Within r²SCAN+rVV10, sodium gold uranium telluride (NaAuUTe₃) (Cmcm) is found to have a V/N of 29.8 Å^3/atom.

Within r2SCAN, Ba₂Pd₃CuGa₄ intermetallic (P4̄m2) is found to have a V/N of 21.1 Å^3/atom.

lithium lanthanum zinc hydride (LiLaZn₂H₈) (P3̄) was studied in r2SCAN, where its V/N equals 10.9 Å^3/atom.

potassium strontium mercury iodide (KSrHgI₅) (C2/c) was studied in r²SCAN+rVV10, where its V/N equals 45.5 Å^3/atom.

C₁₂H₁₀O₁₆Tb₂ (P1̄) was studied in r²SCAN+rVV10, where its V/N equals 9.9 Å^3/atom. As measured, it has a volume of 10.27 Å³/atom (293 K, diffraction).

Within r2SCAN, Y₆NSe₃S₂ (C2/m) is found to have a V/N of 21.4 Å^3/atom.

Ta₃Nb₄In intermetallic (P4/mmm) was studied in r2SCAN, where its V/N equals 18.4 Å^3/atom.

Pr3Mn2Sb3O14 (R-3m) was studied in r²SCAN+U, where its V/N equals 13.2 Å^3/atom.